Simulation summary

Q: What does r2SCAN give for La6Co5GeC5 [Pmmm]?
A: The bulk modulus B is 104 GPa.

Q: What does r²SCAN+rVV10 give for Co2NbMoS6 [C2/m]?
A: The atomic volume is 16.2 Å³/atom.

Q: What does r2SCAN give for La<sub>2</sub>ScNiPt<sub>2</sub>C<sub>4</sub> [No. 6]?
A: The atomic volume is 16.3 Å³/atom.

Task: estimate the r2SCAN result for Mo<sub>3</sub>C<sub>2</sub> [No. 164].
Answer: bulk modulus B 302 GPa

When CuCr2O4 (I41/amd) is measured, the volume is 10.10 Å³/atom (293 K, diffraction).
Task: estimate the r²SCAN+U result for tetragonal CuCr<sub>2</sub>O<sub>4</sub> [No. 141].
Answer: atomic volume 10.2 Å³/atom

Q: What does r2SCAN give for Fe<sub>3</sub>Al<sub>3</sub>Ge<sub>4</sub> [No. 229]?
A: The largest atomic magnetic moment is 1.89 μ_B, the saturation magnetisation μ_0M_s is 0.00 T, the magnitude of the spin polarization at the Fermi level is 0.00 % and the energy of the lowest non-ferromagnetic order relative to the ferromagnetic state is -57 meV per magnetic atom.

Q: What does r²SCAN+DMFT at 600 K with a fixed double counting, paramagnetic give for La<sub>4</sub>Co<sub>5</sub>Ru [No. 12] (double counting: fixed, bands: r2scan, kelvin: 600)?
A: The DMFT gap in the paramagnetic phase is 0.0 eV, the largest long-time local moment (z component, paramagnetic DMFT) is 0.41 μ_B and the largest instantaneous local magnetic moment along one axis from DMFT is 1.48 μ_B.

Q: What does r2SCAN give for YCoSi [No. 129]?
A: The shear modulus of elasticity is 61 GPa and the E is 152 GPa.

Task: estimate the r2SCAN result for Sr<sub>3</sub>Ca<sub>5</sub>Mn<sub>8</sub>O<sub>24</sub> [No. 26].
Answer: magnetic moment per atom 0.00 Bohr magnetons per atom

Q: What does HSE06 give for Ni<sub>6</sub>CoMn<sub>8</sub>O<sub>23</sub>F [No. 1]?
A: The largest atomic magnetic moment is 2.55 μ_B, the saturation magnetisation μ_0M_s is 0.19 T and the energy of the lowest non-ferromagnetic order relative to the ferromagnetic state is -55 meV per magnetic atom.

Task: estimate the r2SCAN result for the W<sub>4</sub>Tc (101) surface [No. 131].
Answer: surface energy σ 3.54 J/m^2

Task: estimate the r²SCAN+U result for CuMn<sub>2</sub>O<sub>3</sub> [No. 12].
Answer: shear modulus of elasticity 40 GPa and E 110 GPa